ZnSnO3 (C2/m), +1.2% uniaxial strain along [010] by MACE-MPA-0+D3(BJ) (machine-learned potential) -> volume per atom 12.5 Å³/atom
W₂Mo (Cmme), biaxially strained by +3.6% in the (001) plane by SCAN -> density of electronic states g(E) within roughly 0.2 eV on either side of the Fermi level 0.480 states/eV per atom
AgCuSe (Cmcm), under 15 GPa pressure by PET-OMat-S+D3(BJ) (machine-learned potential) -> volume per atom 14.5 Å³/atom [measured: AgCuSe (Pmmn) at ambient pressure: volume = 17.57 Å³/atom (diffraction)]
Ba₂ZnBiSb (Ima2), biaxially strained by -1.2% in the (100) plane by PBE -> volume per atom 37.1 Å³/atom
Ba₂FeTaO₆ (P4/mmm), uniaxial strain ε = -3% along [110] by PBEsol (remark: not the ground state) -> magnetization M 0.38 μB/atom
MgGeN₂ (R3m), under 5 GPa pressure by PBE -> wavenumber of the lowest-lying optical phonon at the Brillouin zone centre (negative if imaginary) 150.1 cm-1
CoNiSi₄ (P4/mmm) by r2SCAN+rVV10 -> density of electronic states g(E) within roughly 0.2 eV on either side of the Fermi level 0.166 states/eV per atom
CdGa₂O₄ spinel by optB88-vdW -> effective mass of electrons 0.19 mₑ
WC-type MoN (P-6m2) by PET-OMAD-S (machine-learned potential) (remark: doubtful: it includes the strain energy of another functional's geometry) -> energy difference ΔE with respect to the P63mc phase 96.63 meV atom⁻¹
MgZn4CdSe6 (C2) by PBEsol -> ΔE_f -0.73 eV per atom
CdZnW₂O₈ (P2), under biaxial strain of +1.6% in the (100) plane, other dimensions fixed by PBEsol+U (remark: doubtful) -> harmonic mean of the directional hole effective masses 2.190 mₑ
CdMg3O4 (P3m1) by HSE06@PBE -> theoretical band gap 2.56 eV
InSbSeTe₂, two-dimensional (2D) nanosheet, -0.5% in-plane biaxial strain by PBE -> ⟨d_NN⟩ 2.945 Å, height difference Δz between the highest and lowest atoms 6.864 Å, shortest Sb–neighbor distance in the first coordination shell 2.987 Å, maximum first-shell bond length around antimony 3.025 Å
PSbO₄ (Cmmm) by r²SCAN -> ΔE_f -1.34 eV per atom
Li₇SbO₆ (R3) by PET-OMAD-S+D3(BJ) (machine-learned potential) -> volume per atom 8.9 Å³/atom [measured: volume = 9.05 Å³/atom (diffraction)]
Sr₂FeNbO₆ (P4/mmm) by PBEsol (remark: doubtful) -> ΔE_f -2.64 eV per atom
antiperovskite Sr3NSb (Pm-3m) by GW (G0W0@PBE) -> theoretical band gap 0.62 eV [measured: band gap = 1.15 eV (powder, diffuse reflectance)]
SnGe₃Se₃Te (Pm) by PW91 (remark: doubtful) -> effective mass of electrons 0.38 mₑ
NaMgFeF₆ (P3̄1c) by r²SCAN -> largest on-site spin moment 4.290 μB
GaSc₅N₆ (P6̄m2) by HSE06 -> theoretical band gap 2.10 eV
ScGa2AlO6 (R3), -1.5% biaxial strain in the (0001) plane by PBEsol -> volume per atom 9.7 Å³/atom
MnCo₃ (P4/mmm), biaxially strained by -2% in the (001) plane by r2SCAN+rVV10 -> density of electronic states g(E) within roughly 0.2 eV on either side of the Fermi level 0.702 states/eV per atom, mean Fermi velocity ⟨v_F⟩ 3.118 10⁵ m/s, spin polarisation in the vicinity of the Fermi level -62.46 %, largest on-site spin moment 3.294 μB [measured: unstrained Co0.75Mn0.25 (alloy, Fm-3m): ordered moment = 0.6 μB (for Co, average moment)]
CoP (P6₃/mmc) by PBEsol -> ΔE_f -0.60 eV per atom [measured: CoP (Pnma): formation enthalpy = -35 kcal/mol, or -0.759 eV/atom (298 K)]
NaBiTi₂O₆ (R3) by r²SCAN -> unit-cell parameter a 5.462 Å, c-axis length 13.64 Å, ρ 5.988 g/cm³, ⟨d_NN⟩ 1.964 Å, shortest Na–neighbor distance in the first coordination shell 2.445 Å, maximum first-shell bond length around sodium 2.501 Å [measured: Na0.5Bi0.5TiO3 (alloy, rhombohedral perovskite, R3c): density = 6.01 g/cm³ (ceramic, X-ray density, powder XRD Rietveld)]